CGeSi₁₀ [P3m1, no. 156], under biaxial strain of -3% in the (0001) plane, other dimensions fixed by r²SCAN => calculated VBM–CBM gap 0.00 eV
Hg3PClI2 [Pm] by HSE06 => calculated VBM–CBM gap 1.68 eV
AlGa₃PSb₃ [Cm, no. 8], +1% biaxial strain parallel to (010) by HSE06 => calculated VBM–CBM gap 0.66 eV
ordered AlAs₀.₂Sb₀.₈ [I4̄, no. 82], at 1.5 GPa by mBJ => calculated VBM–CBM gap 1.81 eV
intermetallic NbRh₂ [Cmcm, no. 63], lattice fixed to that of WRh₂ by PBEsol => calculated VBM–CBM gap 0.00 eV
ordered WSe₁.₅Te₀.₅ [P3m1, no. 156], +1.5% biaxial strain parallel to (0001) by evGW0@r2SCAN => calculated VBM–CBM gap 1.05 eV
BiScO3 [R-3] by HSE06+D3(BJ) => calculated VBM–CBM gap 3.50 eV
In2GaAlN4 [P3m1] by SCAN => calculated VBM–CBM gap 0.73 eV
titanium zirconium vanadium nitride (TiZrV₂N₄) [P3m1, no. 156] by HSE06 => calculated VBM–CBM gap 0.00 eV
chalcopyrite MgN₂Si [I4̄2d, no. 122] by HSE06 => calculated VBM–CBM gap 4.74 eV [measured: MgN2Si (Pna21): band gap = 5.6 eV (X-ray emission and absorption)]
Mo₂S₅TeW [P3m1, no. 156], +1% biaxial strain parallel to (0001) by rVV10 => calculated VBM–CBM gap 0.00 eV
GaAl3AsSb3 [R3m] by HSE06 => calculated VBM–CBM gap 0.86 eV
calcium cadmium oxide (Ca₂CdO₃) [P3̄m1, no. 164] by r²SCAN => calculated VBM–CBM gap 2.94 eV
magnesium tantalum niobium nitride (Mg₄TaNbN₆) [C2, no. 5] by HSE06 => calculated VBM–CBM gap 2.51 eV
beryllium zinc cadmium selenide (BeZn₂CdSe₄) [P4̄2m, no. 111], lattice fixed to that of BeZn₂CdS₄ by PBEsol+D3(BJ) => calculated VBM–CBM gap 1.89 eV
potassium iridium sulfide (KIrS₂) [R3m, no. 160], ε = +3% along [0001], all other strain components zero by SOGGA11-X => calculated VBM–CBM gap 4.35 eV
Zr7Cr [Cmmm], on the lattice of Ta7Cr by MS1 => calculated VBM–CBM gap 0.00 eV
Ag₂Se₃Si [P2₁/c, no. 14] by r2SCAN50 => calculated VBM–CBM gap 4.34 eV
2H-AlP, +1.6% biaxial strain parallel to (0001) by HSE06 => calculated VBM–CBM gap 2.61 eV [measured: unstrained AlP (zinc blende, F-43m): band gap = 2.43 eV (298 K)]
zirconium nitride (Zr₂N) [I4₁/amd, no. 141], +3% biaxial strain parallel to (001) by HSE06 => calculated VBM–CBM gap 0.00 eV
intermetallic NiAl₃ [C2/m, no. 12], ε = +2% along [100], all other strain components zero by r2SCAN+rVV10 => calculated VBM–CBM gap 0.00 eV [measured: unstrained NiAl3 (Pnma): band gap = 0 eV (metallic, no gap)]
As₄Mg₃Na₂Rb₂Zn [Fmm2, no. 42] by HSE06 => calculated VBM–CBM gap 1.24 eV
intermetallic VPd [Pmma, no. 51], ε = +1.5% along [100], all other strain components zero by HSE06 => calculated VBM–CBM gap 0.00 eV
CN₂Zn [I4̄2d, no. 122], uniaxial strain ε = -0.5% along [110] by BLYP => calculated VBM–CBM gap 3.59 eV [measured: unstrained CN2Zn (I-42d): band gap = 4.32 eV (indirect gap)]
intermetallic Fe₃InAl₂ [P4/mmm, no. 123] by PBEsol => calculated VBM–CBM gap 0.00 eV
GaAlB2Sb4 [Pmm2], +3% biaxial strain in the (001) plane, other dimensions held by PBE0+SOC => calculated VBM–CBM gap 0.91 eV
ordered BeSe₀.₄Te₀.₆ [I4̄m2, no. 119], at 12 GPa by mBJ => calculated VBM–CBM gap 2.24 eV
intermetallic CoCu₂ [P6̄2m, no. 189], lattice fixed to that of CoAl₂ by PBEsol => calculated VBM–CBM gap 0.00 eV
yttrium scandium indium nitride (Y₂ScInN₄) [Pmm2, no. 25], uniaxial strain ε = -1.2% along [001] by PBEsol => calculated VBM–CBM gap 0.70 eV
Cd₄S₂Se₃Zn [R3m, no. 160], +2% biaxial strain parallel to (0001) by DD-r2SCANH => calculated VBM–CBM gap 1.96 eV
yttrium indium sulfide (Y₃InS₆) [R3, no. 146] by DD-PBE0 => calculated VBM–CBM gap 2.99 eV
Ga2AlTe3 [C2/m] by rVV10 => calculated VBM–CBM gap 0.85 eV